At the PBEsol level, Al2 Fe2 Ga1 Zn1 [#38] (remark: doubtful: the average over energy may be far from the value at the Fermi level itself, and can even change the other way) shows a density of states within about 0.4 eV of the Fermi level of 0.746 states/eV per atom. At the MACE-MPA-0 (machine-learned potential) level, H4MgCdO4 [P1] shows a volume of 9.3 Å³/atom. According to BLYP+D3(BJ), Ge1 Mg2 N4 Si1 [#82] (remark: doubtful: it includes the strain energy of another functional's geometry) has a formation energy of -1.20 eV/atom. According to PBEsol, Al1 Pt3 [#221] (remark: without LO-TO splitting) has a highest zone-center phonon of 222 cm-1. At the SCAN level, As1 F5 O1 Rb2 [#107] shows a computed band gap of 4.07 eV. At the ωB97X level, Al2 As2 Ga1 P1 [#156] (-1.2% isotropic strain within the (0001) plane) shows a computed band gap of 6.25 eV. According to PBEsol, C1 Si11 [#115] has a volume of 18.2 Å³/atom. According to HISS, Hf1 Ru3 Ta2 [#123] has a computed band gap of 0.00 eV. At the HSE06 level, C3 Si2 [#12] shows a lattice constant a of 15.57 Å, a lattice constant b of 2.996 Å, a lattice constant c of 4.373 Å, a density of 3.126 g/cm³, a mean distance to the nearest neighbour of 1.722 Å and a β of the conventional cell of 106.2 °. According to optB88-vdW, B11 TiAg [P4/nmm] (+2.4% uniaxial strain along [110]) has a volume of 17.3 Å³/atom. When unstrained TiAg (P4/mmm) is measured, the volume is 17.17 Å³/atom (diffraction). According to r2SCAN, Ba1 Cu1 Mg1 [#129] (in the unit cell of BaMgAu) has a lowest optical phonon at the zone centre (negative if imaginary) of 46.28 cm⁻¹. According to BEEF-vdW, Zr5TaAu2 [P-4m2] has a formation energy of -0.24 eV/atom. At the r2SCAN level, Hg1 Pb1 S1 Se1 [#156] shows a formation energy of -0.42 eV/atom. At the HSEsol level, TlCu2Bi [Pmmn] shows a lowest optical phonon at the zone centre (negative if imaginary) of 34.70 cm⁻¹. At the LDA (VWN) level, Cs1 Pb1 Sb1 [#186] shows a hole mass (harmonic mean over directions) of 0.315 m_e. According to r2SCAN, Al1 Sn1 Ta1 [#74] has a mean distance from Al to its 15 nearest neighbours of 3.534 Å. At the HSE06 level, S1 Te1 Zn2 [#156] (-2.4% isotropic strain within the (11-20) plane) shows a volume of 23.7 Å³/atom. According to r2SCAN, Al4 As3 Ga1 Sb2 [#160] (remark: without LO-TO splitting) has a highest zone-center phonon of 375 cm-1. According to PET-OMat-S (machine-learned potential), InGa4AlP6 [P3m1] has an elastic constant C44 of 39.59 GPa, a Poisson's ratio (Hill average) of 0.248, a Vickers hardness (empirical estimate) of 6.697 GPa, a longitudinal speed of sound in a polycrystal of 5.854 km/s, a transverse speed of sound in a polycrystal of 3.390 km/s and an elastic Debye temperature of 401.3 K. At the r2SCAN+SOC level, CdCoS2 [P-4m2] (remark: not the ground state) shows a hole mass (harmonic mean over directions) of 1.043 m_e, a largest spin moment on one atom of 2.531 μB and a largest orbital moment on one atom, in size of 0.091 μB. At the HSE06 level, Cd1 Mg1 Pd3 Si1 [#160] (remark: without LO-TO splitting) shows a highest zone-center phonon of 340 cm-1. At the LAK level, Cd5 S3 Te2 [#119] (remark: doubtful: it includes the strain energy of another functional's geometry) shows a formation energy of -0.77 eV/atom. At the PBEsol level, Ni2 Sn1 Ti1 [#225] shows a lowest optical phonon at the zone centre (negative if imaginary) of 114.1 cm⁻¹. At the WC level, In1 Nb2 [#139] shows a density of states within about 0.2 eV of the Fermi level of 0.899 states/eV per atom and a mean Fermi velocity of 3.239 10⁵ m/s. According to rVV10, I2 Sn3 Te2 [#12] has a computed smallest direct gap of 0.695 eV. At the HSEsol level, In2S [C2/m] shows a computed band gap of 0.00 eV. According to PBEsol, SrTe [P63/mmc] (at 1.5 GPa) has a volume of 35.3 Å³/atom. According to r2SCAN+D4, BaGa2O4 [Fd-3m] has a static dielectric constant of 14.9. According to HSE06, ZrTiAg2Cu2In2 [P-4m2] has a volume of 17.3 Å³/atom. According to PBEsol, Cd1 O3 Ti1 [#161] has a static dielectric constant of 40.6. Measurements on Cd1 O3 Ti1 (phase not stated) find a static permittivity of 200 (293 K). According to MACE-MPA-0 (machine-learned potential), Cl1 F3 H2 Na2 [#6] (+3% isotropic strain within the (001) plane) has an energy relative to the unstrained cell of 3.047 meV/atom and a mean in-plane stress, positive in tension of 1.013 GPa. At the PBEsol level, Al3 Pd1 Rh2 [#123] shows a volume of 13.5 Å³/atom.